formula	symmetry	system	method	remark	result	observed
trigonal Al$_{2}$Ga$_{2}$PAs$_{3}$	P3m1, trigonal	tellurium-on-arsenic substitution (next to 3 Al and 1 Ga), 16.7% Te substitution	PBE	-	lattice constant a 4.031 Å; lattice constant c 13.82 Å; mean distance from the doped site to its 4 nearest neighbours 2.860 Å; change in volume per atom 6.100 %	-
hexagonal TaSiC$_{2}$	P6$_{3}$mc, hexagonal	antimony-on-tantalum substitution, 25% Sb substitution	PBEsol	-	lattice constant a 3.230 Å; lattice constant c 11.74 Å; mean distance from the doped site to its 4 nearest neighbours 2.424 Å; change in volume per atom 8.748 %	-
monoclinic TiHfSSe$_{3}$	C2/m, monoclinic	-	rev-vdW-DF2	-	volume 22.6 Å³ per atom	-
LiNiO2	I41/amd	-	PBEsol	doubtful: it includes the strain energy of another functional's geometry	formation energy -1.37 eV per atom	LiNiO2 (R-3m): formation enthalpy = -593.2 kJ/mol (powder, 298 K, high-temperature oxide melt drop solution calorimetry)
orthorhombic ordered Ga$_{0.8}$Al$_{0.2}$As	Imm2, orthorhombic	neutral aluminum self-interstitial, 30 atoms per supercell	PBEsol	-	calculated widest gap near the Fermi level 0.508 eV; calculated gap between filled and empty levels 0.000 eV	Ga0.8Al0.2As (alloy, F-43m): band gap = 1.7 eV (film, host layers of quantum well solar cell)
rhombohedral TiC	R$\bar{3}$m, rhombohedral	ε$_{biaxial}$ = +3%, strain plane (111)	r²SCAN	-	density of states within about 0.4 eV of the Fermi level 0.138 states/eV per atom	-
HfSTe	-	2D form	SCAN	-	work function 5.01 eV	-
tetragonal Ag$_{2}$Au$_{2}$PdSb	P$\bar{4}$m2, tetragonal	cadmium-on-silver substitution (next to 4 Au and 4 Pd), 25% Cd substitution	LDA	-	density of states within about 0.4 eV of the Fermi level 0.425 states/eV per atom	-
orthorhombic ZnCd$_{2}$S$_{2}$Se	Imm2, orthorhombic	(010) surface, slab thickness = 8.3 Å	PBE	-	electron affinity 4.27 eV	-
3C-SiC	F-43m	-	PBE	doubtful: it includes the strain energy of another functional's geometry	energy of mixing from C and Si in the Fd-3m structure -271.6 meV/atom	-
PtNiGe2	Pmc21	-	PBEsol	-	formation energy -0.44 eV per atom	-
NiAs-type CrSb	-	(11$\bar{2}$0) surface, slab thickness = 6.0 Å	PBE	-	mean distance to the nearest neighbour 2.695 Å; distance between the film's outermost nuclei 3.999 Å; shortest distance between two atoms 2.689 Å	-
orthorhombic Al$_{2}$PtCo	Pmc2$_{1}$, orthorhombic	(010) surface, slab thickness = 20.6 Å	PBE	-	density of states within about 0.2 eV of the Fermi level 0.692 states/eV per atom	-
CuAu-type BiLi	-	-	PBEsol	-	volume 23.1 Å³ per atom	-
hexagonal CrSi	P6$_{3}$/mmc, hexagonal	-	SevenNet-0 (machine-learned potential)	-	formation energy 0.39 eV per atom	CrSi (P213): formation enthalpy = -60.4 kJ/mol (298 K)
monoclinic PtCoGeSi	P2$_{1}$, monoclinic	(001) surface, slab thickness = 11.0 Å	revPBE	-	work function 4.98 eV	-